Benchmark for CsCl-type PdAl

### Lattice constant a
| source | value | notes |
|---|---|---|
| expt. | 3.053 Å | B2, high-temperature phase, 560-700 C |
| r²SCAN+rVV10 | 3.044 Å | calculated |
| PBE | 3.076 Å | calculated |
| vdW-DF3-opt2 | 3.058 Å | calculated |
| LDA | 3.016 Å | calculated |
| optB88-vdW | 3.073 Å | calculated |
| B3LYP | 3.089 Å | calculated |
| vdW-DF2 | 3.14 Å | calculated |
| HSE06 | 3.052 Å | calculated |
| revPBE+D3 | 3.017 Å | calculated |
| PBEsol | 3.043 Å | calculated |
| AM05 | 3.04 Å | calculated |
| BLYP | 3.118 Å | calculated |
| PBE0 | 3.052 Å | calculated |
| vdW-DF-cx | 3.05 Å | calculated |

### Density
| source | value | notes |
|---|---|---|
| expt. | 7.812 g/cm³ | cubic, phase stable above 1128 K, X-ray |
| r2SCAN | 7.799 g/cm³ | calculated |
| r²SCAN+rVV10 | 7.86 g/cm³ | calculated |
| PBEsol | 7.853 g/cm³ | calculated |
| PBE | 7.608 g/cm³ | calculated |

### Melting point
| source | value | notes |
|---|---|---|
| expt. | 1918 K | - |
| expt. | 1916 K | cubic, melting or decomposition, not distinguished |
| r2SCAN | 1785 K | calculated |